crystal; space group; method; remark; result; experiment
orthorhombic BiAlO3; Pcca, orthorhombic; DFT-HSE06; -; "computed smallest direct gap 3.56 eV; mass per unit volume 7.05 g/cm³"; BiAlO3 (perovskite, R3c): density 8.201 g/cm³ (from unit-cell volume)
orthorhombic silver sulfide; Cmcm, orthorhombic; DFT-HSE06; -; computed smallest direct gap 2.13 eV; Ag2S (α, acanthite, P21/c): band gap 0.9 eV (300 K, direct)
triclinic Bi3PdGe6O18; P1, triclinic; DFT-HSE06; -; computed smallest direct gap 2.27 eV; -
tetragonal Zn2SnGeP4; I-4, tetragonal; DFT-HSE06; -; "computed smallest direct gap 1.99 eV; mass per unit volume 4.32 g/cm³; energy relative to the most stable decomposition products 7 meV/atom"; -
tetragonal LaAg5F8; I-4m2, tetragonal; HSEsol; -; "computed smallest direct gap 2.83 eV; mass per unit volume 6.56 g/cm³; energy relative to the most stable decomposition products 31 meV/atom"; -
rhombohedral NdZnAsO; R-3m, rhombohedral; DFT-HSE06; 4f levels left out; "computed smallest direct gap 1.76 eV; computed band gap in the presence of spin-orbit coupling 1.50 eV"; NdZnAsO (P4/nmm): band gap 1.9 eV (optical)
triclinic rubidium thulium double tungstate; P-1, triclinic; DFT-HSE06; 4f levels left out; computed smallest direct gap 5.14 eV; -
orthorhombic CsGd2Ag3Te5; Cmcm, orthorhombic; DFT-HSE06; -; computed smallest direct gap 1.77 eV; -
rhombohedral ZnHfO3; R3c, rhombohedral; DFT-HSE06; -; "computed smallest direct gap 5.34 eV; computed band gap in the presence of spin-orbit coupling 5.33 eV; mass per unit volume 8.36 g/cm³; energy relative to the most stable decomposition products 73 meV/atom"; -
cubic ZnBe3Se4; P-43m, cubic; DFT-HSE06; -; "computed smallest direct gap 3.56 eV; mass per unit volume 4.58 g/cm³; energy relative to the most stable decomposition products 31 meV/atom"; -
orthorhombic Ba3AlAs3; Cmce, orthorhombic; DFT-HSE06; -; "computed smallest direct gap 1.30 eV; computed band gap in the presence of spin-orbit coupling 1.21 eV"; -
zircon-type LuVO4; I41/amd; DFT-HSE06; -; computed smallest direct gap 4.48 eV; band gap 3.76 eV (optical absorption)